First-principles data

Task: estimate the HSE result for ordered K2Te0.5Se0.5 (P4/mmm).
Answer: heat of formation -1.17 eV atom⁻¹

Task: estimate the LDA result for ScNi4Cu (F-43m) (at 2 GPa).
Answer: density of states N(E) averaged over approximately EF ± 0.2 eV 0.983 states/eV per atom

Q: What does optB88-vdW give for CaAgSeCl (R-3m) (+1.5% biaxial strain in the (0001) plane) (remark: doubtful: it relaxed to a cell whose proportions differ from the given one's by over 8%)?
A: The atomic volume is 24.1 Å³ per atom.

Q: What does PBEsol+U give for CrLaO3 (R-3c) (remark: not the ground state)?
A: The max. atomic spin moment ms is 2.915 μ_B.
Experimentally, CrLaO3 (perovskite, Pnma) has an ordered moment of 2.8 μB (for Cr).

Q: What does r2SCAN+D3(BJ)-ATM give for AuBr3 (P-1) (at 1.5 GPa)?
A: The atomic volume is 28.3 Å³ per atom.
Experiment gives AuBr3 (P21/c) at ambient pressure a volume of 30.66 Å³/atom (diffraction).

Q: What does LDA give for ordered In0.5Ga0.5S (P21/m) ((010) plane strained biaxially by +1.6%)?
A: The E(ε) − E(0) is 1.716 meV/atom and the average in-plane stress (tensile positive) is 0.761 GPa.

Task: estimate the OFR2 result for Cu4PdSb (F-43m).
Answer: density of states N(E) averaged over approximately EF ± 0.2 eV 0.396 states/eV per atom

Q: What does GGA-PBEsol give for Pt5ScS (P4/mmm) (remark: without LO-TO splitting)?
A: The ω_max(Γ) is 294 1/cm.

Q: What does GGA-PBEsol give for Zr3La (Pmm2)?
A: The heat of formation is 0.14 eV atom⁻¹.

Task: estimate the TASK result for ordered CaS0.5Te0.5 (R3m).
Answer: theoretical band gap Eg 4.23 eV

Task: estimate the AM05+U result for Gd3ScO (Pm-3m) (at 1.5 GPa) (remark: not the ground state).
Answer: theoretical band gap Eg 0.00 eV

Q: What does r²SCAN give for Sr2BaSb2 (P-3m1)?
A: The min. optical phonon freq. at Γ (imag. as negative) is 63.84 1/cm.

Q: What does LDA give for GaIn2Y6P3 (C2/m) ((010) plane strained biaxially by +0.5%)?
A: The density of states N(E) averaged over approximately EF ± 0.4 eV is 0.518 states/eV per atom.

Q: What does HSE give for In4AuPd2 (C2/m)?
A: The heat of formation is -0.46 eV atom⁻¹.

Q: What does r²SCAN give for Sc2SbSe (P4/mmm)?
A: The heat of formation is -1.45 eV atom⁻¹.

Task: estimate the GGA-PBEsol result for ZnCu2SiS2Se2 (Fmm2) (at 2 GPa) (remark: without LO-TO splitting).
Answer: ω_max(Γ) 465 1/cm

Q: What does LDA give for LiZrRhSn (F-43m)?
A: The Poisson's ratio (Voigt–Reuss–Hill average) is 0.281, the longitudinal sound speed in the polycrystalline material is 5.473 km/s, the polycrystalline transverse sound velocity is 3.023 km/s and the Debye characteristic temperature from elastic data is 397.5 K.

Task: estimate the HSE12 result for NaCsTeBr4Cl2 (C2).
Answer: atomic volume 40.5 Å³ per atom

Q: What does RS-DDH give for InGaAl2N4 (R-3m)?
A: The theoretical band gap Eg is 3.45 eV.

Q: What does HSE give for Sc2FeCuCo4C2 (I4/mmm) (remark: without LO-TO splitting)?
A: The ω_max(Γ) is 740 1/cm.

Q: What does GGA-PBEsol give for SnThTl2S4 (P2/m) (remark: doubtful)?
A: The hole conductivity effective mass (directional harmonic mean) is 0.284 m₀.

Q: What does GGA-PBEsol give for HgLiAgSiSe4 (I-4)?
A: The heat of formation is -0.47 eV atom⁻¹.

Task: estimate the LDA result for InGa3Al3As7 (R3m) (remark: doubtful: the gap is so narrow that the bands may be crossed or inverted).
Answer: theoretical band gap Eg 0.10 eV

Q: What does optPBE-vdW give for Sc2GeTe (P63/mmc)?
A: The atomic volume is 23.7 Å³ per atom.